Within PBEsol, orthorhombic WCoIr [Imma] is found to have a net moment of 0.3 μB/atom.
Within WC, rhombohedral Pd4Ni3 [R-3m] is found to have a net moment of 0.5 μB/atom.
MnRuGa3 [P-4c2] was studied in PBE, where its net moment equals 0.7 μB/atom.
rhombohedral Fe3Co3Si2 [R3m] ((0001)-plane biaxial strain: +1%, cell clamped out of plane) was studied in BLYP, where its net moment equals 1.3 μB/atom. Experimentally, unstrained Fe1.5Co1.5Si (alloy, Fm-3m) has a saturation moment per atom of 1.405 μB (1.8 K, SQUID magnetometry).
K2CoSiO4 [Pc] was studied in r2SCAN, where its net moment equals 0.4 μB/atom.
Within HSE06, orthorhombic yttrium chromite (YCrO3) [Pnma] (magnetic moments reversed on every other (110) plane) is found to have a net moment of 0.0 μB/atom.
tetragonal V3AgZn8 [P4/mmm] was studied in PBEsol, where its net moment equals 0.1 μB/atom.
orthorhombic CrMnSe2 [Imm2] was studied in PBE, where its net moment equals 2.0 μB/atom.
trigonal Fe2Co7Pt [P3m1] was studied in r2SCAN, where its net moment equals 1.8 μB/atom.
rhombohedral LaZnFeO4 [R3m] (in the LuZnFeO4 lattice) was studied in PBEsol, where its net moment equals 0.4 μB/atom.
PtNiV2O6 [Pbam] was studied in PBE+U, where its net moment equals 0.4 μB/atom.
Within LDA+U, a sheet of MnCdCl4 is found to have a net moment of 0.8 μB/atom.
hexagonal ScFeGe [P-62m] (+1.6% strain applied along the [0001] axis) was studied in AM05, where its net moment equals 0.6 μB/atom.
orthorhombic MnCo2NiAl4 [Cmmm] was studied in PW91, where its net moment equals 0.1 μB/atom.
cubic MoCo2 [Fd-3m] was studied in PBE, where its net moment equals 0.6 μB/atom.
Within r2SCAN, Na2LiNi3O6 [P-1] is found to have a net moment of 0.2 μB/atom.
Within r2SCAN, tetragonal RbNa3Mn2F12 [P-4m2] is found to have a net moment of 0.3 μB/atom.
orthorhombic LuCrGe2 [Cmcm] was studied in PBEsol, where its net moment equals 0.4 μB/atom.
Within vdW-DF-cx, NaMnBi [P4/nmm] (-1.5% biaxial strain in the (110) plane) is found to have a net moment of 0.0 μB/atom.
Within PBE, tetragonal FeCo3PtNi3 [P4mm] is found to have a net moment of 1.3 μB/atom.
Co7Ni [Pmm2] (+1.5% biaxial strain in the (001) plane) was studied in WC, where its net moment equals 1.5 μB/atom.
Within PBEsol, rhombohedral PtCo3SnS2 [R-3m] (-1.6% strain applied along the [0001] axis) is found to have a net moment of 0.4 μB/atom.
orthorhombic BaSrRu2O6 [Imm2] was studied in PBE, where its net moment equals 0.3 μB/atom.
orthorhombic MnFeCoPd [Pmm2] (in the MnFeCoNi lattice) was studied in SCAN, where its net moment equals 0.0 μB/atom.